Computed values

cubic Cs2KMnF6 by r2SCAN → formation energy -3.04 eV per atom
NiO [Fm-3m], on the r2SCAN+U structure by LC-ωPBE → computed least direct gap 10.13 eV; vs experiment: NiO (R-3m): band gap = 4.0 eV (powder, O K-edge x-ray emission and absorption)
rhombohedral Ni3TeO6 [R3] by revPBE → magnetic moment 0.20 μB per atom
tetragonal BaMn2P2 [I4/mmm] by RPBE → isotropic shear modulus 33.8 GPa, isotropic Young's modulus 82.3 GPa, isotropic Poisson's ratio 0.217, elastic constant C11 113 GPa, elastic constant C12 12.8 GPa, elastic constant C13 26.1 GPa
monoclinic KSb [P21/c], geometry optimized at the r²SCAN+rVV10 level by r2SCAN0 → computed band gap 2.00 eV; vs experiment: band gap = 0.9 eV
α-NbO2 [I41/a] by PBE → lattice constant c 6.044 Å; vs experiment: a = 13.698, c = 5.976 Å (diffraction)
natrotantite (Na2Ta4O11) by r2SCAN0 → formation energy -3.03 eV per atom
filled skutterudite CeFe4P12 [Im-3] by r2SCANh → isotropic shear modulus 149 GPa, isotropic Young's modulus 344 GPa, isotropic Poisson's ratio 0.154, elastic constant C11 376 GPa, elastic constant C12 60.7 GPa, elastic constant C13 60.7 GPa
monoclinic TaNi3 by PBEsol → lattice constant a 4.487 Å, lattice constant b 5.058 Å, lattice constant c 8.537 Å, cell angle β 100.84 degrees; vs experiment: a = 4.532, b = 5.125, c = 8.632 Å (quoted cell, on the paper's own axes)
cubic SrTiO3 by HSE06 (remark: of the electrons alone, at long wavelengths) → refractive index 2.25, birefringence 0.000; vs experiment: refractive index = 2.41 (cubic, 298 K); SrTiO3 (phase not stated): size of the birefringence = 0.001 (single crystal, 99% 18O-substituted, ferroelectric, approximate low-temperature maximum, zero field, rotating analyzer)
triclinic Tl4Nb2S11 [P-1] by r2SCANh → formation energy -0.69 eV per atom
Ba2ZnV2O8 [P21/c] by vdW-DF-cx → volume 14.9 Å³ per atom; vs experiment: volume = 15.12 Å³/atom (diffraction)
cuprostibite (Cu2Sb) by PET-OMat (a learned potential that was trained on PBE), at its own relaxed structure and not DFT's → volume 16.5 Å³ per atom; vs experiment: volume = 16.28 Å³/atom (diffraction)
B20 FeGe by vdW-DF3-opt2 → spin moment of Fe 1.12 μB; vs experiment: ordered moment = 1 μB (cubic B20, for Fe, quoted from earlier work)
LiF [Fm-3m] by PET-OMat, harmonic, on a structure that the potential relaxed and DFT didn't → TO phonon at Γ 255 cm⁻¹; vs experiment: zone-centre TO phonon = 308 cm⁻¹ (300 K, absorption spectra)
monoclinic BaIn2O4 [P21/c], single point on the r2SCAN geometry by an optimally tuned hybrid with spin-orbit coupling → computed least direct gap 3.28 eV; vs experiment: band gap = 2.8 eV (monoclinic, powder, diffuse reflectance)
hetaerolite (ZnMn2O4) by revPBE → highest phonon at Γ with LO-TO splitting 658 cm⁻¹
rock salt RbCl, geometry optimized at the r²SCAN+rVV10 level by B3LYP → computed band gap 6.62 eV; vs experiment: band gap = 8.2 eV (rocksalt, 80 K, direct, Γ15(3/2)-Γ1 interband threshold, optical absorption)
hP12-WB2 by PBE → isotropic shear modulus 223 GPa, isotropic Young's modulus 544 GPa, isotropic Poisson's ratio 0.219, elastic constant C11 592 GPa, elastic constant C12 148 GPa, elastic constant C13 190 GPa
Pd2ZrGa [Fm-3m] by LAK → lattice constant a 6.522 Å; vs experiment: a = 6.375 Å (polycrystal, powder XRD)
chalcopyrite CdGeAs2 by SCAN → bulk modulus 62 GPa; vs experiment: bulk modulus = 69.7 GPa
hexagonal Cs2W3O9(TeO3) [P63] by B3LYP, Reuss's bound, as under hydrostatic pressure → bulk modulus 36 GPa
rock-salt SrTe [Fm-3m] by r2SCAN → volume 37.7 Å³ per atom
cementite-type Pd3Si by r2SCAN → lattice constant a 5.860 Å, lattice constant b 7.543 Å, lattice constant c 5.260 Å; vs experiment: a = 5.735, b = 7.555, c = 5.26 Å (diffraction, on the paper's own axes)
rhombohedral LiCa3OsO6 [R-3c] by AM05 (remark: in its own antiferromagnetic order) → magnetic moment 0.00 μB per atom
InSb-I by vdW-DF3-opt2 → volume 35.5 Å³ per atom; vs experiment: volume = 33.98 Å³/atom (diffraction)
δ-Y2S3 [P21/m], on the r2SCAN structure by PBE0 → computed least direct gap 3.08 eV; vs experiment: band gap = 2.58 eV (monoclinic)
rock salt RbH by r2SCANh → formation energy -0.26 eV per atom; vs experiment: formation enthalpy = -52 kJ/mol (298 K)
rhombohedral TlBiS2 [R-3m], geometry optimized at the r²SCAN+rVV10 level by G0W0 from PBE → computed least direct gap 0.82 eV; vs experiment: band gap = 0.4 eV
monoclinic LiV3O8 [P21/m] by optB86b-vdW → formation energy -2.46 eV per atom
GdAg2 [I4/mmm] by RPBE (remark: in its own antiferromagnetic order) → magnetic moment 0.00 μB per atom
downeyite (SeO2) by HSEsol → computed least direct gap 5.47 eV